Within DFT (LDA), Fe replacing Rh (Fe_Rh) in B2 rhodium aluminide (1 in 16) is found to have a density of states within about 0.4 eV of the Fermi energy of 0.266 states/eV per atom.
Within DFT-PBEsol, SrMg4Ti (space group P-6m2) is found to have a density of states within about 0.4 eV of the Fermi energy of 0.867 states/eV per atom, a spin polarization around the Fermi energy of -7.13 % and a largest single-site spin moment (m_max) of 1.012 Bohr magnetons.
Within DFT-PBE, Si4Ge3Sn (space group P3m1) is found to have a density of states within about 0.4 eV of the Fermi energy of 0.079 states/eV per atom.
Within DFT-r2SCAN, a neutral vacancy on the Ru sublattice (V_Ru) (site 2 of 2) in Ru3IrO8 (space group C2/m) (24-atom cell) is found to have a density of states within about 0.4 eV of the Fermi energy of 0.580 states/eV per atom.
A neutral native Se interstitial (Se_i) in rock salt yttrium monoselenide (32-atom cell) was studied in DFT-r2SCAN, where its density of states within about 0.4 eV of the Fermi energy equals 0.457 states/eV per atom.
ScNi6C2TeS (space group Pm) was studied in DFT-PBE, where its density of states within about 0.4 eV of the Fermi energy equals 0.539 states/eV per atom.
In the lab, FeI2 (P-3m1) shows an ordered moment of 3.7 μB (for Fe). Within r2SCAN+rVV10, FeI2 (space group P-3m1) is found to have a density of states within about 0.4 eV of the Fermi energy of 0.741 states/eV per atom and a largest single-site spin moment (m_max) of 3.496 Bohr magnetons.
Within rVV10, ordered Si0.625Ge0.375 (space group P1) is found to have a density of states within about 0.4 eV of the Fermi energy of 0.133 states/eV per atom.
Co4HfZrSiGe3 (space group Amm2) was studied in WC, where its density of states within about 0.4 eV of the Fermi energy equals 0.686 states/eV per atom and its energy of mixing ΔE_mix (reference states: Co4HfZrSi4 and Co4HfZrGe4, both in space group Cmmm) equals -0.345 meV atom⁻¹.
Within LAK, TaNbC2 (space group P4/mmm) is found to have a density of states within about 0.4 eV of the Fermi energy of 0.318 states/eV per atom.
Mn replacing Ti (Mn_Ti) in C14 TiFe2 (8.33% Mn) was studied in RPBE (remark: doubtful), where its density of states within about 0.4 eV of the Fermi energy equals 1.081 states/eV per atom, its spin polarization around the Fermi energy equals -5.39 %, its net spin magnetisation per cell equals 33.14 Bohr magnetons and its largest single-site spin moment (m_max) equals 3.198 Bohr magnetons.
Chevrel-phase BaMo6S8 was studied in BLYP (remark: doubtful: the average over energy may be far from the value at the Fermi level itself, and can even change the other way), where its density of states within about 0.4 eV of the Fermi energy equals 0.484 states/eV per atom.
RbAu4In2 (space group I4/mcm) was studied in DFT-PBEsol, where its density of states within about 0.4 eV of the Fermi energy equals 0.362 states/eV per atom.
A neutral vacancy on the Nb sublattice (V_Nb) in ordered Ta0.5Nb0.5N (space group Imm2) (32-atom cell) was studied in DFT (LDA), where its density of states within about 0.4 eV of the Fermi energy equals 0.227 states/eV per atom.
Within DFT-r2SCAN, HfNbCrN3 (space group P3m1) is found to have a density of states within about 0.4 eV of the Fermi energy of 0.197 states/eV per atom.
A neutral Ga antisite on the In site (Ga_In) in InGaNSb (space group R3m) (28-atom cell) was studied in revTPSS, where its density of states within about 0.4 eV of the Fermi energy equals 0.246 states/eV per atom.